Calculated properties

| Crystal | Space group | Case | Method | Remark | Result | measured |
|---|---|---|---|---|---|---|
| TiMnRu2 | P4/mmm | - | DFT-PBEsol | - | density of states within about 0.2 eV of the Fermi level 0.537 states/eV per atom; mean Fermi velocity 4.290 10⁵ m/s; spin polarisation near the Fermi level 54.64 %; shear modulus (Hill average) 118.0 GPa; Young's modulus (Hill average) 303.3 GPa; elastic constant C11 404.0 GPa | - |
| SrPd2P4 | I4/mmm | - | DFT-PBEsol | doubtful | phonon-limited resistivity at 300 K 57.4 μΩ cm | - |
| Ge1 Ni1 Zn1 | Pmmm, no. 47 | - | DFT-PBEsol | without LO-TO splitting | top optical phonon 280 cm-1 | - |
| Sb4Se3 | R-3m | at 3 GPa | rVV10 | without LO-TO splitting | top optical phonon 187 cm-1 | - |
| Mg2Hg3STe4 | R3m | - | vdW-DF-cx | - | volume 32.0 Å³/atom | - |
| Al4PAs3 | I-42m | - | WC | - | energy of formation -0.51 eV/atom | - |
| Cd1 Pb1 Sr2 Te4 | P2/m, no. 10 | - | PET-OMAD-S (machine-learned potential) | - | volume 33.3 Å³/atom | - |
| 3R-TaSe<sub>2</sub> | - | applied [1-100]–[11-20] shear of +4.5% | rev-vdW-DF2 | - | density of states within about 0.2 eV of the Fermi level 0.806 states/eV per atom; mean Fermi velocity 2.605 10⁵ m/s; energy relative to the unstrained cell 7.693 meV/atom; shear stress 2.398 GPa | - |
| Hg3 Se1 Te4 Zn2 | R3m, no. 160 | - | DFT-r2SCAN | - | energy of formation -0.33 eV/atom | - |
| K2 La1 O6 Ru1 | Fm-3m, no. 225 | - | DFT-PBEsol | - | density of states within about 0.2 eV of the Fermi level 0.447 states/eV per atom; shear modulus (Hill average) 45.10 GPa; Young's modulus (Hill average) 119.6 GPa; elastic constant C11 244.2 GPa; elastic constant C12 49.59 GPa; elastic constant C44 25.39 GPa | - |
| La6Te4SO | C2/m | at 2 GPa | DFT-r2SCAN | - | lattice constant a 23.32 Å; lattice constant b 4.220 Å; lattice constant c 7.347 Å; density 6.728 g/cm³; mean distance to the nearest neighbour 2.957 Å; shortest distance from O to its first shell of neighbours 2.653 Å | - |
| Si1 Sn7 | P-43m, no. 215 | - | DFT-r2SCAN | - | density 5.379 g/cm³; mean distance to the nearest neighbour 2.721 Å; lattice constant a 6.425 Å; mean distance from the Sn site to its 4 nearest neighbours 2.802 Å | - |
| HfAu2 | P6/mmm | - | DFT (LDA) | - | density of states within about 0.2 eV of the Fermi level 0.475 states/eV per atom; mean Fermi velocity 6.200 10⁵ m/s | - |
| Ir6 Ta1 Zr1 | P4/mmm, no. 123 | - | DFT-r2SCAN | - | phonon-limited resistivity at 300 K 9.5 μΩ cm | - |
| Al1 Ga1 In2 P4 | Pm, no. 6 | - | DFT-HSE06 | without LO-TO splitting | top optical phonon 424 cm-1 | - |
| In5 Sn1 | Cmmm, no. 65 | - | DFT (LDA) | - | volume 25.3 Å³/atom | - |
| Bi2Se2IBr | Pm | +2.4% uniaxial strain along [001], other dimensions held | DFT (LDA) | - | calculated smallest direct gap 1.194 eV | - |
| Be1 Li2 Si1 Te4 | I-4, no. 82 | pressurized to 2 GPa | HISS | - | calculated smallest direct gap 2.718 eV | - |
| Mg4 S1 Te3 | R3m, no. 160 | - | PET-OMat-S (machine-learned potential) | - | bulk modulus 37 GPa | - |
| Rb2LiYCl6 | Fm-3m | - | DFT-HSE06 | - | calculated smallest direct gap 6.441 eV | - |
| Al4NPAs2 | P-42m | -2% biaxial strain in the (001) plane | PET-MAD-S 1.6 (machine-learned potential) | without LO-TO splitting | top optical phonon 525 cm-1 | - |
| Hf2 Ni1 V3 | R-3m, no. 166 | - | DFT-PBEsol | - | elastic constant C33 287.0 GPa; elastic constant C44 76.61 GPa; Poisson's ratio (Hill average) 0.322; longitudinal speed of sound in a polycrystal 5.033 km/s; transverse speed of sound in a polycrystal 2.577 km/s; elastic Debye temperature 347.3 K | - |
| TiVRu2Si4 | P4/mmm | on the lattice of TiVNi2Si4 | TASK | - | net moment 0.18 μB/atom | - |
| Fe1 O2 | P4<sub>2</sub>nm, no. 102 | +1.6% uniaxial deformation along [100] | MACE-MPA-0+D3(BJ) (machine-learned potential) | - | volume 10.4 Å³/atom | unstrained Fe1 O2 (P1): volume = 14.21 Å³/atom (diffraction) |